Na3AlF6 [Fm-3m, no. 225]; r2SCAN; volume per atom: 12.2 Å³/atom [lab value: Na3AlF6 (P21/c): volume = 11.72 Å³/atom (diffraction)]
Cs2KNiF6 [I4/mmm, no. 139]; r²SCAN+U; volume per atom: 17.8 Å³/atom
NaLa3Se5 [P63/mcm, no. 193]; r2SCAN; volume per atom: 26.3 Å³/atom
BaPd2Sb2 [I4/mmm]; r2SCAN; volume per atom: 25.0 Å³/atom
Rb2FeGaO4 [Pc]; r²SCAN+U; volume per atom: 16.9 Å³/atom
CoNiGe [P63/mmc], no spin; r2SCAN; volume per atom: 11.3 Å³/atom
K3OsN3 [Cmcm, no. 63]; r2SCAN; volume per atom: 21.7 Å³/atom
NaLiZn2N2 [R-3m]; r2SCAN; volume per atom: 13.0 Å³/atom
BaVF6 [P-1, no. 2]; r²SCAN+U; volume per atom: 13.9 Å³/atom
SrPbZr2S6 [Pmc21, no. 26]; r2SCAN; volume per atom: 23.6 Å³/atom
LuCo4Cd [F-43m, no. 216]; r2SCAN; volume per atom: 14.2 Å³/atom
Zn2AlSn5 [P-1, no. 2]; r2SCAN; volume per atom: 28.3 Å³/atom
rhombohedral AgBiSe2; r2SCAN; volume per atom: 24.9 Å³/atom [lab value: volume = 24.77 Å³/atom (diffraction)]
LuBr3 [R-3c, no. 167]; r²SCAN+rVV10; volume per atom: 30.8 Å³/atom
Hf3ZnN [Pm-3m, no. 221]; PBE; volume per atom: 17.0 Å³/atom
NaLiAl2Te4 [I-42m, no. 121]; HSEsol; volume per atom: 31.2 Å³/atom
Sr5La2Mn2O10 [Pm, no. 6]; r²SCAN+U; volume per atom: 16.3 Å³/atom
Na4CoO4 [Cmcm, no. 63]; r²SCAN+U; volume per atom: 13.7 Å³/atom
ScHfReIr7 [Amm2]; r2SCAN; volume per atom: 15.1 Å³/atom
YNi3Pt2 [P6/mmm, no. 191]; r2SCAN; volume per atom: 15.3 Å³/atom
CsMg4Sb3 [P4/mmm]; PBE; volume per atom: 32.9 Å³/atom
zircon-type PaGeO4; r2SCAN; volume per atom: 14.0 Å³/atom
K3Au3Bi2 [P63mc, no. 186]; r²SCAN+rVV10; volume per atom: 34.9 Å³/atom
Hf2GeO6 [C2/c]; PBE; volume per atom: 11.1 Å³/atom